[DFT (PBE)] (100) rutile-type ZrO2 surface, 9.8 Å slab: electron affinity = 3.6 eV; vs experimental value: ZrO2 (phase not stated): electron affinity 2.07 eV
[DFT (PBE)] L12 MnNi3 (Pm-3m), (111) surface, 8.2 Å film: density of states within about 0.2 eV of the Fermi level = 1.063 states/eV per atom, spin polarisation near the Fermi level = -28.39 %, largest spin moment on one atom = 3.651 μB
[r²SCAN+SOC] cubic molybdenum indium arsenide Mo6InAs (Pm-3), Si_In, 1-in-4 replacement: density of states within about 0.4 eV of the Fermi level = 0.508 states/eV per atom
[PET-OMat-S (machine-learned potential)] cubic Mn (Fm-3m): longitudinal speed of sound in a polycrystal = 4.367 km/s, transverse speed of sound in a polycrystal = 2.720 km/s, elastic Debye temperature = 399.1 K; vs experimental value: Mn (complex cubic, I-43m): transverse speed of sound 3332 m/s (polycrystal); Mn (phase not stated): Debye temperature 410 K (low temperature limit); Mn (α, I-43m): longitudinal speed of sound 5560 m/s (293 K)
[PBE+D3] (010) monoclinic Li2Ga2Se3S surface (Cm), 3.9 Å slab: electron affinity = 3.6 eV
[PBE0@PBE] (010) monoclinic KO3Cl surface (P21/m), 8.4 Å slab: theoretical band gap = 7.5 eV; vs experimental value: bulk KO3Cl (P21/m): band gap 8.0 eV (reflection and photoemission yield spectra)
[DFT (PBEsol)] CsSi (Cmcm) (remark: doubtful): density of states within about 0.4 eV of the Fermi level = 0.497 states/eV per atom
[DFT (PBEsol)] tetragonal Zn2SeS (P-4m2), N_Se, (001)-oriented, in-plane biaxial strain of +2%, 1 of 8 sites doped: theoretical widest gap near the Fermi level = 1.348 eV, theoretical gap between filled and empty levels = 0.000 eV
[WC] B2 FeCo (Pm-3m) (remark: doubtful): density of states within about 0.4 eV of the Fermi level = 0.670 states/eV per atom, spin polarisation near the Fermi level = -54.82 %
[r2SCAN meta-GGA] orthorhombic scandium aluminum indium nitride Sc2AlInN4 (Pmmm): longitudinal speed of sound in a polycrystal = 8.727 km/s, transverse speed of sound in a polycrystal = 5.262 km/s, elastic Debye temperature = 779.4 K
[r2SCAN meta-GGA] (0001) hcp Cd surface, 7.9 Å slab (remark: doubtful): density of states within about 0.2 eV of the Fermi level = 0.338 states/eV per atom
[HSE06@PBE] tetragonal Cd2SSe (P-4m2), neutral S_Se, simulation box of 32 atoms: theoretical widest gap near the Fermi level = 1.513 eV, theoretical gap between filled and empty levels = 1.513 eV
[MACE-MPA-0 (machine-learned potential)] rhombohedral SrCaBr3Cl (R3m): volume = 31 Å³ per atom
[DFT (PBEsol)] trigonal CaAs2O6 (P-31m): theoretical band gap = 3.5 eV
[PBE+D3(BJ)] TaSe2 (P63/mmc): lattice constant a = 3.423 Å, lattice constant c = 12.70 Å, density = 8.731 g/cm³, mean distance to the nearest neighbour = 2.595 Å, mean spacing of the layers = 6.350 Å; vs experimental value: a = 3.434, c = 12.692 Å (2H), density 8.669 g/cm³ (2H)
[DFT-LDA] tetragonal zinc cadmium mercury iodide ZnCdHg2I8 (I-42m): formation energy = -0.9 eV per atom